DFT results

cubic InN, under an applied pressure of 2.5 GPa | r²SCAN (remark: without LO-TO splitting) | top optical phonon: 472 cm-1; vs measured: InN (F-43m): highest zone-centre phonon 457 cm⁻¹ (film, Raman scattering)
ZrAu2Al (Fm-3m, cubic) | AM05 | volume: 17.7 Å³/atom
InAl2P3 (I-4m2, tetragonal), ε_[001] = +2%, uniaxial | r²SCAN | volume: 22.2 Å³/atom
ScPS (P4/nmm, tetragonal) | LDA | energy of formation: -1.68 eV/atom
ordered In0.375Ga0.625P0.25As0.75 (R3m, rhombohedral), +1.2% [1-100]/[0001] shear strain | r²SCAN | lowest optical phonon at the zone centre (negative if imaginary): 27.01 cm⁻¹
SrMnSn (P4/nmm, tetragonal) | LDA | net moment: 0.00 μB/atom
CaSn2Se3 (P-3m1) | HSE03 | computed smallest direct gap: 0.517 eV
CaCd2Sb2 (P-3m1, trigonal), under an applied pressure of 4 GPa | GLLB-SC | computed smallest direct gap: 0.695 eV
ordered In0.5Al0.25Ga0.25P0.5Sb0.5 (Cm, monoclinic) | mTASK | computed smallest direct gap: 1.282 eV
IrB (Immm, orthorhombic) | PET-MAD-S 1.6 (machine-learned potential) | volume: 11.0 Å³/atom
ordered Mg0.8Zn0.2O (R-3m, rhombohedral), +1.6% equibiaxial strain in (0001) | r²SCAN | lattice constant a: 3.027 Å | lattice constant c: 36.20 Å | density: 4.207 g/cm³ | mean distance to the nearest neighbour: 2.118 Å | shortest distance from Mg to its first shell of neighbours: 2.106 Å | longest distance from Mg to its first shell of neighbours: 2.122 Å
BaO (P6_3/mmc, hexagonal) | LDA | lowest optical phonon at the zone centre (negative if imaginary): 70.63 cm⁻¹ | mean electronic relative permittivity: 3.769 | long-wavelength refractive index (mean over directions): 1.941 | birefringence (extraordinary less ordinary index): -0.011; vs measured: BaO (cubic, Fm-3m): refractive index 1.9841 (single crystal, at 589 nm, 298 K); BaO (rocksalt, Fm-3m): electronic permittivity 3.83
HfZrN2O (I4mm, tetragonal), under an applied pressure of 3 GPa | r²SCAN | lattice constant a: 3.973 Å | lattice constant c: 10.91 Å | density: 6.048 g/cm³ | mean distance to the nearest neighbour: 2.015 Å | shortest distance from O to its first shell of neighbours: 1.934 Å | longest distance from O to its first shell of neighbours: 1.952 Å
PtAg3 (Pm-3m), +2% biaxial strain in the (111) plane, other dimensions held | PET-OMAD-S (machine-learned potential) | lowest optical phonon at the zone centre (negative if imaginary): 103.7 cm⁻¹
Sr2BN2Cl (R-3m, rhombohedral) | revTPSS | mean electron mass: 0.42 m_e
VPd7 (I4/mmm, tetragonal), +2% strain along the [110] axis, no transverse cell relaxation | TASK | density of states within about 0.2 eV of the Fermi level: 0.825 states/eV per atom